Computed values

Within r2SCAN meta-GGA, MoVC2 (space group P-3m1) is found to have a lattice constant a of 2.906 Å, a lattice parameter c of 5.415 Å, a crystal density of 7.165 g/cm^3, an average nearest-neighbor distance of 2.136 Å and a minimum nearest-neighbour distance of 2.115 Å.
A neutral O vacancy (site 1 of 2) in Ba2CuBiO6 (space group I4/mmm) (40-atom cell, from the pure elements) was studied in r2SCAN meta-GGA, where its E$_{form}$ equals 0.59 eV.
Within MACE-MPA-0 (machine-learned potential), K$_3$MoO$_3$F$_3$ (space group R3) is found to have an elastic constant C$_{44}$ of 14.61 GPa and a Hill-averaged Poisson ratio of 0.262.
ordered In$_{0.6}$Ga$_{0.4}$P$_{0.8}$Sb$_{0.2}$ (space group Cm) was studied in r²SCAN+D3(BJ)-ATM, where its calculated smallest direct gap equals 0.743 eV.
Within HSE06 hybrid DFT, a neutral missing P atom (V$_\text{P}$) (site 1 of 3) in In$_3$P$_2$As (space group C2) (36-atom host supercell) (remark: doubtful: a missing or small moment may come from starting with too little spin, or none) is found to have a calculated gap between the highest occupied and lowest unoccupied levels of 0.000 eV.
Within r²SCAN+SOC, Ti$_2$TaMo$_3$ (space group P3m1) (remark: doubtful: it includes the strain energy of another functional's geometry) is found to have a ΔE$_f$ of -0.09 eV atom⁻¹.
Within DFT (PBEsol), W substituting for V in D022 VPd3 (space group I4/mmm) (1 in 8) (remark: doubtful) is found to have a density of states within about 0.4 eV of the Fermi energy of 0.824 states/eV per atom, a spin polarisation near the Fermi level of 13.18 %, a net magnetic moment of the simulation cell (spin only) of 1.885 μ_B and a maximum site-projected spin moment of 1.115 μ_B.
Within HSE06 hybrid DFT, Zn2Cd3HgS4Se2 (space group P1) is found to have a crystal density of 5.347 g/cm^3, an average nearest-neighbor distance of 2.456 Å, a lattice constant a of 7.109 Å, a b-axis length of 7.129 Å, a lattice parameter c of 7.149 Å and an average distance between Hg and its 4 nearest neighbours of 2.614 Å.
Within DD-RSH-CAM, Sn substituting for B (Sn$_\text{B}$) in Be$_2$H$_4$BNO$_3$F$_2$ (space group R3) (substituted fraction x = 1/4) (remark: doubtful) is found to have a calculated largest energy gap near the Fermi level of 4.908 eV. In the lab, undoped Be2H4BNO3F2 (R32) shows an optical gap of 8.12 eV (UV absorption edge).
A (11$\bar{2}$0)-oriented surface of BaZn$_2$Sb$_2$ (space group P$\bar{3}$m1) (film thickness 6.8 Å) was studied in DFT (PBEsol), where its IP equals 3.51 eV.
Within DFT-LDA, La$_2$RhPtP$_2$ (space group P3m1) is found to have a density of states within about 0.4 eV of the Fermi energy of 0.483 states/eV per atom.
YLuCl2F4 (space group I4/mmm) was studied in HSE06@PBE, where its calculated VBM–CBM gap equals 7.24 eV.